Calculations on CsK2Na2H5 [C2/m] with DFT (PBEsol) yield a formation energy from the elements of -0.2 eV per atom. In experiments on Al0.75Ga0.25N (alloy, wurtzite, P63mc), the band gap is 5.25 eV (film, 300 K, deep-UV photoluminescence). Calculations on GaAl3N4 [C2/m] (-1.5% biaxial strain in the (001) plane) with M08-SO yield a theoretical minimum direct band gap of 8.647 eV. Calculations on GaAl4As2P3 [I-4m2] with PET-OMAD-S (machine-learned potential) yield an arithmetic mean of the Voigt and Reuss shear moduli of 40.27 GPa, an aggregate Young's modulus Y (VRH) of 102.6 GPa, a single-crystal elastic constant C11 of 137.8 GPa, a single-crystal elastic constant C12 of 32.31 GPa, a single-crystal elastic constant C13 of 57.49 GPa and a single-crystal elastic constant C33 of 110.3 GPa. Calculations on beta-TeO3 (-2% biaxial strain in the (0001) plane) with TM yield a strain energy E_s of 5.242 meV per atom and an average of the two in-plane principal stresses (tension taken as positive) of -3.437 GPa. Calculations on Li2Ba2ZrSe3S2 [C2/m] with PET-OMat-S (machine-learned potential) yield a Debye characteristic temperature from elastic data of 259.4 K. With DFT (r2SCAN), we obtain for Y2SbTe [R3m] a theoretical electronic band gap of 0.0 eV. Calculations on KGaGeSeS3 [P1] with hybrid DFT (HSE06) (remark: without LO-TO splitting) yield a highest phonon wavenumber at q = 0 (without LO–TO splitting) of 393 cm-1. With DD-r2SCANH, we obtain for MgCd3S4 [P3m1] a theoretical minimum direct band gap of 3.204 eV. With DFT (PBEsol), we obtain for Ba2Al2O5 [C2/m] a static k value of 19. Calculations on C2BiO3 [C2/m] (-2.4% biaxial strain in the (100) plane) with MACE-MPA-0+D3(BJ) (machine-learned potential) yield a minimum optical phonon frequency ω_min at the Γ point (imaginary modes negative) of 48.49 cm-1. With PET-MAD-S 1.6 (machine-learned potential), we obtain for Mo2H [I41/amd] a bulk modulus of 206 GPa. Calculations on FrRb2H3 [P-3m1] with DFT (r2SCAN) yield a relative permittivity ε_r (electronic contribution, averaged over directions) of 2.847, an orientationally averaged refractive index in the long-wavelength limit of 1.687 and a birefringence Δn (n_e − n_o) of -0.002. With DFT (PBEsol), we obtain for BaCa3CdTe5 [Cm] (on the lattice of BaSrCa3Te5) a minimum optical phonon frequency ω_min at the Γ point (imaginary modes negative) of 24.96 cm-1, a relative permittivity ε_r (electronic contribution, averaged over directions) of 7.793 and an orientationally averaged refractive index in the long-wavelength limit of 2.792. Calculations on Fe2CoNi3 [P2/m] with DFT (r2SCAN) yield a mean bond length between the Ni site and its 12 nearest neighbours of 2.497 angstrom. With r2SCAN-L, we obtain for YCu2Al3 [P6/mmm] (+1.5% shear strain between [0001] and [11-20]) an electronic density of states near the Fermi level (within about 0.2 eV) of 0.247 states/eV per atom, a strain energy E_s of 0.952 meV per atom and a stress in shear of 1.236 GPa. With PET-OMat-S (machine-learned potential), we obtain for MgSiAsP [I212121] an arithmetic mean of the Voigt and Reuss shear moduli of 30.91 GPa, an aggregate Young's modulus Y (VRH) of 79.86 GPa, a VRH Poisson's ratio of 0.292, a speed of sound (longitudinal, polycrystalline) of 6.010 km s⁻¹, a v_t (polycrystal) of 3.258 km s⁻¹ and a Debye characteristic temperature from elastic data of 383.0 K. With DFT (PBEsol), we obtain for CsRbCl2 [P4/mmm] (remark: without LO-TO splitting) a highest phonon wavenumber at q = 0 (without LO–TO splitting) of 151 cm-1. With DFT (PBEsol), we obtain for CsMgAuSeS [C2/m] a static k value of 10. With MACE-MPA-0 (machine-learned potential), we obtain for Sc3Pd2Ni [P4/mmm] (remark: without LO-TO splitting) a highest phonon wavenumber at q = 0 (without LO–TO splitting) of 213 cm-1. With hybrid DFT (HSE06), we obtain for In2GaAl3N6 [P3m1] a theoretical electronic band gap of 1.9 eV. Calculations on Li2PbF6 [P-31m] with DFT (PBEsol) yield an orientationally averaged refractive index in the long-wavelength limit of 1.613 and a birefringence Δn (n_e − n_o) of 0.007. Calculations on Ba4AsTe2I [I4/mmm] with DFT (LDA) yield a direction-averaged hole mass m_h (harmonic mean) of 0.451 m_0. Calculations on rhombohedral Sb (+1% biaxial strain in the (11-20) plane) with HSE12 (remark: doubtful: the k-mesh, or the interpolation on it, may be too coarse) yield an electronic density of states near the Fermi level (within about 0.2 eV) of 0.040 states/eV per atom. Calculations on Cs2Al2P2S [C2/m] with PBEsol+D3(BJ) yield a formation energy from the elements of -0.9 eV per atom. With hybrid DFT (HSE06), we obtain for LaCd5 [P6/mmm] a bulk modulus of 57 GPa. With AM05, we obtain for Ta2Ti3Mn [R-3m] an electronic density of states near the Fermi level (within about 0.2 eV) of 0.860 states/eV per atom. With MACE-MPA-0 (machine-learned potential), we obtain for Nb4W3Mo2 [P-3m1] a minimum optical phonon frequency ω_min at the Γ point (imaginary modes negative) of 110.2 cm-1. Calculations on Sn3HfO8 [P-4m2] (at 2.5 GPa) with DFT (r2SCAN) (remark: without LO-TO splitting) yield a highest phonon wavenumber at q = 0 (without LO–TO splitting) of 777 cm-1. With r2SCAN+rVV10, we obtain for SnWS4 [P1] a theoretical electronic band gap of 0.0 eV. With optB88-vdW, we obtain for Sc3BiSe4Te2 [Cm] an average electron effective mass of 0.65 m_0. With hybrid DFT (HSE06), we obtain for Zn2STe [R3m] (+5.4% shear strain between [0001] and [1-100]) a theoretical minimum direct band gap of 1.226 eV, a strain energy E_s of 5.504 meV per atom and a stress in shear of 1.356 GPa. Calculations on BiIn2SbTe6 [Cm] (+4.5% shear strain between [100] and [010]) with OFR2 yield a theoretical electronic band gap of 0.0 eV.